DFT results

With DFT-HSE06, we obtain for Au2ZnSiTe4 in I-42m a calculated band gap of 0.29 eV. Calculations on YSc2S3 in P-3m1 with DFT-r2SCAN yield a second-order elastic constant C33 of 148.8 GPa, a second-order elastic constant C44 of 84.42 GPa, a Poisson's ratio from the Hill-averaged bulk and shear moduli of 0.271, an isotropic aggregate VP of 6.628 km s⁻¹, an isotropic aggregate VS of 3.716 km s⁻¹ and a Debye temperature ΘD from the average sound velocity of 463.0 K. Calculations on Na2SrBiF in P4/mmm with DFT (LDA) yield a volume of 22.5 Å3/atom. With HSE12+SOC, we obtain for Ca2PdPtH8 in C2/m a calculated direct gap Eg,dir of 2.908 eV. Calculations on Ag2CdGeTe2Se2 in C2 (+1.5% biaxial strain in the (100) plane, other dimensions held) with HSE12 yield a calculated band gap of 0.93 eV. Calculations on InTeS in Cmcm with DFT-PBEsol yield a lattice parameter a of 3.931 Å, a lattice constant b of 13.86 Å, a lattice parameter c of 5.647 Å, a crystal density of 5.925 g cm⁻³, a mean nearest-neighbor separation of 2.685 Å and a shortest Te–neighbor distance in the first coordination shell of 2.876 Å. With TASK, we obtain for Na2SrPbI6 in R3 an orientationally averaged effective hole mass (harmonic average) of 2.173 mₑ. With SevenNet-0+D3(BJ) (machine-learned potential), we obtain for Zn2SnSiO6 in R3 a second-order elastic constant C44 of 19.33 GPa, a Poisson's ratio from the Hill-averaged bulk and shear moduli of 0.386, an isotropic aggregate VP of 6.067 km s⁻¹, an isotropic aggregate VS of 2.615 km s⁻¹ and a Debye temperature ΘD from the average sound velocity of 403.3 K. Calculations on ordered Cd0.5Hg0.5S0.5Se0.5 in P3m1 with PET-OMat-S (machine-learned potential) yield a volume of 28.4 Å3/atom. Calculations on ordered Sc0.6Al0.4N in R-3m (+1% biaxial strain in the (0001) plane) with DFT-HSE06 (remark: without LO-TO splitting) yield a top zone-centre optical mode of 762 cm⁻¹. With DFT-r2SCAN, we obtain for BiS2 in P-1 a mean clamped-ion dielectric constant of 8.291 and a directionally averaged long-wavelength refractive index of 2.879. With r²SCAN+D3(BJ), we obtain for ordered Zr0.5Ti1.5N in Imma a calculated band gap of 0.00 eV. Calculations on Ni3PtAs8 in R-3 with SevenNet-l3i5 (machine-learned potential) yield a volume of 16.8 Å3/atom. With MACE-MPA-0 (machine-learned potential), we obtain for NbMoN in P4/nmm an incompressibility of 276 GPa. With DFT-PBEsol, we obtain for Ti2CrMn2Fe in C2/m (on the lattice of Zr2CrMn2Fe) (remark: doubtful; without LO-TO splitting) a top zone-centre optical mode of 324 cm⁻¹. With rVV10, we obtain for β-AuSe in C2/m (+0.5% uniaxial strain along [001]) (remark: without LO-TO splitting) a top zone-centre optical mode of 207 cm⁻¹. Calculations on MgSb2 in I4122 with HSE12s yield a volume of 31.0 Å3/atom. With MS1, we obtain for Al8NP7 in P-4m2 an enthalpy of formation of -0.77 eV/atom. Calculations on ordered Ir2PdIn2.5Ga0.5 in I4/mmm with PET-OMAD-S (machine-learned potential) yield an incompressibility of 167 GPa. Calculations on ZrNi2Si2 in I4/mmm (+1.2% biaxial strain in the (001) plane) with DFT-r2SCAN yield a lattice parameter a of 3.796 Å, a lattice parameter c of 9.528 Å, a crystal density of 6.406 g cm⁻³, a mean nearest-neighbor separation of 2.389 Å, a shortest Zr–neighbor distance in the first coordination shell of 2.925 Å and a longest Zr–X distance (X = first-shell neighbor) of 3.046 Å. Measurements on unstrained ZrNi2Si2 (I4/mmm) find a = 3.75, c = 9.68 Å (diffraction). With PET-OMat-S (machine-learned potential), we obtain for CaInAl in P-62m a volume of 25.3 Å3/atom. Calculations on MgHfGa2 in P4/mmm with SOGGA yield a Debye temperature ΘD from the average sound velocity of 356.9 K. With DFT (LDA), we obtain for LiScAuAl in F-43m an electron band mass of 0.93 mₑ. With r²SCAN+rVV10, we obtain for Ca2NiPtGa in Imm2 (at 3 GPa) an electronic DOS in a window of about ±0.2 eV centered on the Fermi energy of 0.466 states/eV per atom.